[r2SCAN] PbMgTe2O6 (P3m1): mean atomic volume = 18.5 A^3/atom
[r2SCAN] YAuSb2 (yttrium gold antimonide) (P4/nmm): mean atomic volume = 24.3 A^3/atom
[r2SCAN] PtAl2 intermetallic (Pnma): mean atomic volume = 15.4 A^3/atom; vs experiment: PtAl2 (Fm-3m): volume 17.20 Å³/atom (diffraction)
[HSEsol] Cs3Sn3SiCl13 (Pm): mean atomic volume = 36.5 A^3/atom
[r2SCAN] LiZr2OsCu2 (P-3m1): mean atomic volume = 16.1 A^3/atom
[r2SCAN+U] VHPO4 (Cmcm): mean atomic volume = 9.0 A^3/atom
[r2SCAN+D4] Nb2I6Cl (P-1): mean atomic volume = 34.2 A^3/atom
[r2SCAN+rVV10] BaMg2Ge2 (I4/mmm): mean atomic volume = 24.4 A^3/atom; vs experiment: volume 24.71 Å³/atom (diffraction)
[r2SCAN+rVV10] Ta9W4Os3Se2 (tantalum tungsten osmium selenide) (P4mm): mean atomic volume = 17.1 A^3/atom
[r2SCAN] TlHgSr4LiF (P4/nmm), NM calculation: mean atomic volume = 32.4 A^3/atom
[PBE] Ta2ReB3 (Cmcm): mean atomic volume = 10.9 A^3/atom
[HSEsol] LiScSe2 (lithium scandium selenide) (P-3m1): mean atomic volume = 20.0 A^3/atom
[PBE] Na2BeH4 (sodium beryllium hydride) (Fddd): mean atomic volume = 11.4 A^3/atom
[r2SCAN] Cs2BeHfO4 (cesium beryllium hafnium oxide) (I-4): mean atomic volume = 17.9 A^3/atom
[r2SCAN+rVV10] CsSbCl6 (R-3m): mean atomic volume = 29.9 A^3/atom
[PBEsol] Li17Mg12 intermetallic (I-43m): mean atomic volume = 20.6 A^3/atom
[r2SCANh] orthorhombic ZnGeN2: mean atomic volume = 11.3 A^3/atom; vs experiment: volume 11.40 Å³/atom (diffraction)
[PBE] alpha-MoB2: mean atomic volume = 8.8 A^3/atom; vs experiment: volume 8.36 Å³/atom (diffraction)
[r2SCAN+U] BeMnAlO4 (beryllium manganese aluminum oxide) (P212121): mean atomic volume = 8.8 A^3/atom
[r2SCANh] Rb2InH6B (P21/m): mean atomic volume = 18.8 A^3/atom
[r2SCAN] Mn3Rh4As (manganese rhodium arsenide) (R-3m): mean atomic volume = 14.0 A^3/atom
[r2SCAN+rVV10] BiCaO2Cl (Pcca), NM calculation: mean atomic volume = 21.2 A^3/atom
[r2SCAN+U] Na2Co3I8 (R-3m): mean atomic volume = 34.3 A^3/atom
[r2SCAN] WOs4 intermetallic (P21/m): mean atomic volume = 14.4 A^3/atom